According to PBEsol, Cd$_{5}$STe$_{2}$Se$_{2}$ in Cm has a V/N of 23.8 Å³/atom.

At the r2SCAN level, full-Heusler SnPd$_{2}$Ti shows a V/N of 16.5 Å³/atom.

At the LDA level, NbBiO$_{4}$ in I4$_{1}$/a shows a V/N of 12.9 Å³/atom. In the lab, NbBiO4 (P-1) shows a volume of 13.55 Å³/atom (diffraction).

At the r2SCAN level, GaAl$_{3}$Pt$_{10}$Y$_{2}$ in Amm2 shows a V/N of 15.8 Å³/atom.

At the PBEsol level, BaO$_{4}$ in C2/c shows a V/N of 13.7 Å³/atom.

At the PET-OMat-S+D3(BJ) (machine-learned potential) level, AlIn$_{4}$AsSb$_{4}$ in Cm shows a V/N of 32.5 Å³/atom.

At the PET-OMAD-S (machine-learned potential) level, C in Fd-3m shows a V/N of 5.6 Å³/atom. In the lab, it shows a volume of 5.67 Å³/atom (323 K, diffraction).

At the r2SCAN+D4 level, Cd3SSeTe in Cc, #9 shows a V/N of 29.2 Å³/atom.

According to PBEsol, Ag$_{12}$CuZn$_{2}$ in Immm has a V/N of 16.0 Å³/atom.

At the r2SCAN+rVV10 level, CoSrAsO$_{6}$ in P312 shows a V/N of 12.2 Å³/atom.

According to MACE-MPA-0 (machine-learned potential), InAgSeSO8 in Cm has a V/N of 15.5 Å³/atom.

At the HSE06 level, Ti8CoNi3 in C2/m (remark: doubtful: a missing or small moment may come from starting with too little spin, or none) shows a V/N of 14.3 Å³/atom.